Within DFT (PBEsol), Cu2InO4Sc in C2/m (-2.25% biaxial strain in the (001) plane) is found to have a volume of 12.9 Å³ per atom.

Mn in Im-3m was studied in DFT (PBE) (remark: not the ground state), where its volume equals 11.0 Å³ per atom. Measurements on Mn (I-43m) find a volume of 12.20 Å³/atom (diffraction).

Within DFT-LDA, CdI2 in R-3m (at 3 GPa) is found to have a volume of 31.0 Å³ per atom. In experiments on CdI2 (P3m1) at ambient pressure, the volume is 35.47 Å³/atom (diffraction).

Within DFT (PBEsol), Te in Pmma is found to have a volume of 31.2 Å³ per atom. As measured, Te (P3121) has a volume of 34.00 Å³/atom (diffraction).

PtSn4 in Ccce was studied in PET-MAD-S 1.6 (machine-learned potential), where its volume equals 24.0 Å³ per atom. Experiment gives it a volume of 23.39 Å³/atom (diffraction).

Within EAM (force field), CoFe2Ni3Pd2 in C2/m (+0.8% biaxial strain in the (010) plane) is found to have a volume of 12.4 Å³ per atom.

CoPtSi4 in R-3m was studied in DFT (PBEsol), where its volume equals 14.1 Å³ per atom.

CdO in P42/mnm was studied in DFT (PBEsol), where its volume equals 17.0 Å³ per atom. Experimentally, CdO (Fm-3m) has a volume of 12.94 Å³/atom (diffraction).

Within DFT (PBE), alpha-N4Si3 (+2.4% biaxial strain in the (10-10) plane) is found to have a volume of 11.0 Å³ per atom. Experiment gives unstrained N4Si3 (P31c) a volume of 10.49 Å³/atom (diffraction).

NW in P63mc was studied in PBE+SOC, where its volume equals 11.9 Å³ per atom. Measurements on NW (P-6m2) find a volume of 10.23 Å³/atom (diffraction).

Within DFT (PBEsol), AlNPSb in R3m is found to have a volume of 16.4 Å³ per atom.

Within PET-MAD-S 1.6+D3(BJ) (machine-learned potential), CuTlSe2 in I-42d is found to have a volume of 25.2 Å³ per atom. When it is measured, the volume is 24.81 Å³/atom (diffraction).

Within DFT-LDA, WZ AsIn is found to have a volume of 27.2 Å³ per atom. Experiment gives AsIn (F-43m) a volume of 27.79 Å³/atom (diffraction).

Within PW91, rocksalt SeSn is found to have a volume of 28.5 Å³ per atom. When it is measured, the volume is 27.27 Å³/atom (diffraction).

Within DFT (PBEsol), Cd2SeTe in P-6m2 (at 6 GPa) is found to have a volume of 23.0 Å³ per atom.

Within DFT (PBE), BeLa2Sb2Te in P-6m2 is found to have a volume of 39.1 Å³ per atom.

cotunnite (PbCl2) in Pnma was studied in SevenNet-l3i5 (machine-learned potential), where its volume equals 28.2 Å³ per atom. As measured, PbCl2 (Pnma) has a volume of 25.91 Å³/atom (diffraction).

Within r²SCAN+D3(BJ), sulvanite-type Cu3Se4Ta (+0.8% uniaxial strain along [111]) is found to have a volume of 22.1 Å³ per atom.

MgO in Fm-3m (-1.6% biaxial strain in the (111) plane) was studied in PET-OMat-S (machine-learned potential), where its volume equals 9.4 Å³ per atom. In experiments on unstrained MgO (Fm-3m), the volume is 9.35 Å³/atom (300 K, diffraction).

Within non-SCC DFTB (tight binding), 51R-CSi in R3m is found to have a volume of 10.5 Å³ per atom. Experiment gives CSi (R3m) a volume of 10.34 Å³/atom (51-layer polytype, diffraction).

Within DFT-LDA, AlBi2Ga in P-4m2 is found to have a volume of 30.7 Å³ per atom.

InN3Sc2 in I4/mmm was studied in DFT (PBEsol), where its volume equals 11.6 Å³ per atom.

AsTe in Fm-3m (-1% biaxial strain in the (111) plane) was studied in DFT (PBEsol), where its volume equals 24.7 Å³ per atom.

chalcopyrite AgGaS2 (at 2 GPa) was studied in CHGNet 0.3.0 (machine-learned potential), where its volume equals 21.3 Å³ per atom. In experiments on AgGaS2 (I-42d) at ambient pressure, the volume is 21.15 Å³/atom (diffraction).